First-principles data

| compound | space group | case | method | remark | result | experiment |
|---|---|---|---|---|---|---|
| tetragonal ordered Na0.5Li0.5BaNb2O6 | I4/mmm | pressurized to 6 GPa | CHGNet 0.3.0 (machine-learned potential) | - | cell volume per atom 12.8 Å³/atom | - |
| β-GeTe | - | - | DFT-LDA | - | cell volume per atom 25.5 Å³/atom | volume 26.81 Å³/atom (diffraction) |
| orthorhombic Rb4F3Br | Pmmm | with the lattice vectors of Cs4F3Br | DFT (PBEsol) | doubtful | directional harmonic mean hole mass ⟨1/mh*⟩⁻¹ 1.916 m_e | - |
| rhombohedral AuCu3S2 | R32 | uniaxially strained by +1.5% along [0001] | GW (G₀W₀@r2SCAN) | - | calculated Eg^dir 1.758 eV | - |
| tetragonal RuWV4 | P4/mmm | - | r2SCAN meta-GGA | - | DOS within ~0.2 eV of EF 0.588 states/eV per atom | - |
| tetragonal ordered Sn0.5Ge0.5Te2 | P-42c | - | r2SCAN meta-GGA | doubtful: it relaxed to a cell whose proportions differ from the given one's by over 8% | bulk modulus B 17 GPa | - |
| orthorhombic CrYO3 | - | - | r2SCAN meta-GGA | not the ground state | directional harmonic mean hole mass ⟨1/mh*⟩⁻¹ 2.632 m_e; largest local spin magnetic moment μ_spin 2.824 μ_B | ordered moment 2.45 μB (for Cr, at 12 K, by neutron diffraction, on a powder) |
| hexagonal NbS2 | P-6m2 | +4.5% [11-20]/[1-100] shear strain | mBEEF | - | DOS within ~0.4 eV of EF 0.678 states/eV per atom | - |